DFT results

Ge1 In2 Te6 (C2/c, monoclinic) | r2SCAN+rVV10 | energy of formation -0.15 eV per atom
Pt3 Si1 Sr3 (Pmmn, orthorhombic) | r²SCAN | density 7.86 g/cm³ | energy above competing phases 90 meV/atom | cohesive energy 4.77 eV/atom | states at Fermi level 0.37 per eV per atom
Ga3S4 (P-43m) | r2SCAN+rVV10 | theoretical band gap 0.00 eV
In2 Mg1 N4 Sn1 (I-42m, tetragonal) | HSE | theoretical least direct gap 1.31 eV
Sc1 Te5 (P-1, triclinic) | r²SCAN | energy of formation -0.53 eV per atom
K2NiF4-type Ba₂ZrO₄ | HSE | energy of formation -3.20 eV per atom
In2 Se1 (P-3m1, trigonal), (01-12)-oriented surface | r2SCAN+rVV10 | surface energy 0.40 J/m²
Cu1 Se1 Y2 (Cmcm, orthorhombic) | r2SCAN+rVV10 | volume 22.8 Å³ per atom
Ag2CdGeS4 (Pmn21), (010) surface | r²SCAN | surface energy 0.21 J/m²
PrFeCo4 (P-6m2) | r²SCAN | density 8.15 g/cm³ | energy above competing phases 75 meV/atom | states at Fermi level 0.67 per eV per atom
Ca3 O4 Zn1 (Cm, monoclinic), temperature: 300 | Boltzmann equation in PBEsol | mean width of the phonons, as a share of their frequency, at 300 K by the Boltzmann equation in PBEsol 8.10 %
Be1 Mg1 O4 Zn2 (I-42m, tetragonal) | r²SCAN | lattice thermal conductivity in its best direction at 300 K by the Boltzmann equation in r2SCAN 30.18 W/(m K)
As3 Ba5 (P6₃/mcm, hexagonal) | r²SCAN | volume 37.8 Å³ per atom
P1 Sc2 Sn1 (R-3m, rhombohedral) | phonons alone in PBEsol, at 300 K | mean free path of electrons at 300 K 7.0 nm
Cd1 Hg1 Se1 Te1 (R3m, rhombohedral), (01-18)-oriented surface | r2SCAN+rVV10 | surface energy 0.32 J/m²
C1 F1 Mg1 O3 Rb1 (P-62m, hexagonal) | Boltzmann equation in r2SCAN | mean width of the phonons, as a share of their frequency, at 300 K by the Boltzmann equation in r2SCAN 37.57 %
Co1 Fe6 (R-3m, rhombohedral) | r2SCAN+DMFT at 600 K with a fixed double counting, paramagnetic, from the conductivity under 0.5 eV | plasma energy of the conductivity under 0.5 eV by DMFT 5.50 eV
O2 Rb1 Sc1 (R-3m, rhombohedral) | r²SCAN | density 4.60 g/cm³ | energy above competing phases -22 meV/atom | cohesive energy 5.53 eV/atom
Br6 Mg2 V1 (C2/m, monoclinic) | r2SCAN+U+rVV10 | theoretical band gap 3.32 eV
brannerite-type ZnV2O6 (C2/m) | r²SCAN (remark: without LO-TO splitting) | top optical phonon 950 cm⁻¹ [observed: highest zone-centre phonon 914 cm⁻¹ (powder, Raman)]
Ga3 Pd32 Te9 (R3, rhombohedral) | r²SCAN | energy of formation -0.35 eV per atom
Fe5 Mn5 Si6 (Amm2, orthorhombic), (0 1 1)-oriented surface | r²SCAN | surface energy 2.04 J/m²
LaCo5Ge3 (Cmcm), compare: mixture | RPBE against the same mixture relaxed again | energy in RPBE above the mixture of its competing phases 41 meV per atom
Cu5 Ge4 Na2 O14 (P-1, triclinic) | Boltzmann equation in r2SCAN+U (remark: without scattering by spins) | ratio of the best direction's lattice thermal conductivity to the worst's at 300 K by the Boltzmann equation in r2SCAN+U 4.00 | lattice thermal conductivity in its worst direction at 300 K by the Boltzmann equation in r2SCAN+U 1.14 W/(m K) | mean lattice thermal conductivity in r2SCAN+U at 300 K 3.11 W/(m K)
CdAlSbTe (R3m), temperature: 900, bands: hse06, doping: 20 | Boltzmann transport at a constant relaxation time (r2SCAN's bands fitted to HSE06's, with spin-orbit coupling) | Seebeck coefficient with 10²⁰ holes per cm³ at 900 K from the bands alone 217 μV/K | conductivity mass with 10²⁰ holes per cm³ at 900 K 0.57 mₑ | complexity factor with 10²⁰ holes per cm³ at 900 K 1.6 | peak power factor with holes at 900 K for 10 fs 29.3 μW/(cm K²) | peak power factor with holes at 900 K for 10 fs along the best axis 31.3 μW/(cm K²) | ratio of the best axis's peak power factor with holes at 900 K to the worst axis's at that doping 1.2
Ga2TeSe2 (I41md) | derived from AMSET without the carriers' screening of phonons (r2SCAN's bands fitted to HSE06's, with spin-orbit coupling), and from the phonons' Boltzmann equation (r2SCAN+rVV10) | peak figure of merit with holes at 600 K for the lattice scaled from 300 K 0.132
Al1 B2 (P6/mmm, hexagonal) | r²SCAN | contrast of the reflectance between polarisations at 250 nm 39 points
B1 Ta1 (Cmcm, orthorhombic), (0 0 1)-oriented surface | r²SCAN | surface energy 3.61 J/m²
O9 Sr4 Ta2 (P-3c1, trigonal) | r²SCAN | lattice thermal conductivity along a at 300 K by the Boltzmann equation in r2SCAN 1.70 W/(m K) | lattice thermal conductivity along b at 300 K by the Boltzmann equation in r2SCAN 1.70 W/(m K) | lattice thermal conductivity along c at 300 K by the Boltzmann equation in r2SCAN 2.08 W/(m K) | free path beyond which half of the heat is carried at 300 K by the Boltzmann equation in r2SCAN 10.0 nm | mean lattice thermal conductivity with one isotope of each element at 300 K by the Boltzmann equation in r2SCAN 1.84 W/(m K) | share of the heat-carrying phonons' scattering that is by four-phonon collisions at 300 K by the Boltzmann equation in r2SCAN 6.6 %
YCuIn2 (I4/mmm) | r²SCAN | net moment 0.00 μB per atom
Al1 Ge1 Se3 (P-31m, trigonal) | r2SCAN+D4 | density 4.73 g/cm³ | energy above competing phases 12 meV/atom
F3 Mo1 Na3 O3 (R3, rhombohedral) | HSE | theoretical band gap 5.59 eV